First-principles data

Q: What does G0W0@HSE06 give for MnAgO2 [C2/m] (start: HSE06)?
A: The bandgap from single-shot GW on top of HSE06 is 2.74 eV, the minimum spin-conserving direct band gap (HSE06+G0W0) is 2.91 eV, the exchange splitting of the conduction band minimum from G0W0 on top of HSE06 is 0.00 eV and the VBM spin splitting (G0W0, HSE06 starting point) is 0.00 eV.
Experiment gives it a band gap of 1.43 eV (powder, indirect optical transition).

Q: What does r²SCAN give for NiCu2LiS4 [I-42m]?
A: The E_f is -0.5 eV atom⁻¹.

Task: estimate the HSE result for CaCuP [P63/mmc].
Answer: theoretical bandgap 0.6 eV
Experiment gives CaCuP (hexagonal, planar Cu-P sheets, P63/mmc) a band gap of 0.9 eV (film, optical transmission and reflection).

Task: estimate the r²SCAN result for Ba2TiO4 [Fddd].
Answer: net magnetic moment μ 0.0 Bohr magnetons per atom

Task: estimate the r²SCAN result for AlGaIr [F-43m].
Answer: D_calc 9.52 g cm⁻³, energy relative to competing phases 101 meV atom⁻¹, cohesive energy per atom 5.12 eV atom⁻¹ and density of states at the Fermi energy 0.40 per eV per atom

Task: estimate the r²SCAN result for Hg3Cs2Te4 [P42/mcm].
Answer: E_f -0.6 eV atom⁻¹

Q: What does r²SCAN+U give for FeK2O3 [C2/c]?
A: The E_f is -1.6 eV atom⁻¹.

Task: estimate the r²SCAN+rVV10 result for Ag2K2SiS4 [Fddd].
Answer: D_calc 3.50 g cm⁻³, energy relative to competing phases -2 meV atom⁻¹ and cohesive energy per atom 3.73 eV atom⁻¹

Task: estimate the HSE result for silicon arsenide [P-3m1].
Answer: theoretical bandgap 1.5 eV
In the lab, SiAs (C2/m) shows a band gap of 1.45 eV (powder, diffuse reflectance).

Task: estimate the r²SCAN result for Pb5Pd3Ba [P6/mmm].
Answer: D_calc 10.11 g cm⁻³, energy relative to competing phases 71 meV atom⁻¹ and density of states at the Fermi energy 0.57 per eV per atom

Task: estimate the r²SCAN+rVV10 fit to orders, mean field result for beta-MnS [F-43m] (transition: Néel).
Answer: MFA antiferromagnetic transition temperature T_N by energy-mapping analysis 485 K

Task: estimate the r²SCAN result for Tm3SiN [Cmcm].
Answer: D_calc 9.35 g cm⁻³, energy relative to competing phases 106 meV atom⁻¹ and density of states at the Fermi energy 0.57 per eV per atom

Task: estimate the r²SCAN result for AgGeIO6 [P312].
Answer: D_calc 5.78 g cm⁻³, energy relative to competing phases 50 meV atom⁻¹ and cohesive energy per atom 3.52 eV atom⁻¹

Task: estimate the derived from diffusion Monte Carlo on cohesion (with LDA's fixed nodes, against r²SCAN+rVV10) result for Mg2BaSb2 [P-3m1].
Answer: cohesive-energy reduction from diffusion quantum Monte Carlo 0.25 eV atom⁻¹

Q: What does r²SCAN+U give for FeBaO3 [Cmcm]?
A: The maximum atomic magnetic moment μ_max is 3.05 μB, the magnetization is 0.00 T and the FM stabilisation energy against the most favourable competing order is -105 meV per magnetic atom.
Experiment gives FeBaO3 (cubic perovskite, Pm-3m) a saturation moment per atom of 0.7 μB (powder, in a saturating field, magnetisation).

Task: estimate the r²SCAN+U result for V2NiTe2O10 [P-1].
Answer: net magnetic moment μ 0.0 Bohr magnetons per atom

Task: estimate the r²SCAN result for BaCuP7 [P21].
Answer: V/N 25 Å^3/atom

Task: estimate the r²SCAN result for cubic aluminum fluoride.
Answer: V/N 12 Å^3/atom
When AlF3 (R-3c) is measured, the volume is 10.92 Å³/atom (diffraction).

Q: What does r²SCAN give for sodium lutetium sulfide [R-3m]?
A: The shear modulus is 36.6 GPa and the Young's modulus is 89 GPa.

Q: What does r²SCAN+D3 give for carbon [Fd-3m]?
A: The D_calc is 3.56 g cm⁻³ and the energy relative to competing phases is 96 meV atom⁻¹.
In the lab, C (Fd-3m) shows a density of 3.52 g/cm³ (diamond, CVD).

Task: estimate the r²SCAN result for ReCr3O7F [Amm2].
Answer: V/N 10 Å^3/atom

Q: What does r²SCAN give for strontium molybdate [I222]?
A: The net magnetic moment μ is 0.0 Bohr magnetons per atom.

Task: estimate the r²SCAN+rVV10 result for NaTaO4H2 [Fdd2].
Answer: V/N 10 Å^3/atom

Q: What does r²SCAN+U+rVV10 give for Mn2Ca2AsBr5 [P-3m1]?
A: The E_f is -1.6 eV atom⁻¹.

Task: estimate the GGA-PBEsol result for BiTlTi6 [Pm-3].
Answer: theoretical bandgap 0.0 eV

Q: What does GGA-PBE give for CuTi2Sb3 [P-4m2]?
A: The D_calc is 7.26 g cm⁻³, the energy relative to competing phases is 58 meV atom⁻¹, the cohesive energy per atom is 3.99 eV atom⁻¹ and the density of states at the Fermi energy is 0.83 per eV per atom.

Task: estimate the GGA-PBE result for Ca2PtSi [Amm2].
Answer: net magnetic moment μ 0.0 Bohr magnetons per atom

Task: estimate the GGA-PBE result for GaSc [Cmcm].
Answer: V/N 20 Å^3/atom
In experiments on GaSc (Cmcm), the volume is 19.98 Å³/atom (diffraction).

Task: estimate the r²SCAN result for Fe2MnLiS4 [I-42m].
Answer: D_calc 3.16 g cm⁻³ and cohesive energy per atom 4.12 eV atom⁻¹

Q: What does r²SCAN0 give for tetragonal lithium metaborate?
A: The V/N is 7 Å^3/atom.
Experimentally, LiBO2 (P21/c) has a volume of 9.26 Å³/atom (diffraction).

Q: What does r²SCAN give for Ru3Na6O10 [C2]?
A: The E_f is -1.5 eV atom⁻¹.

Task: estimate the r²SCAN+rVV10 result for GaCaNaN2 [P2/m].
Answer: E_f -0.6 eV atom⁻¹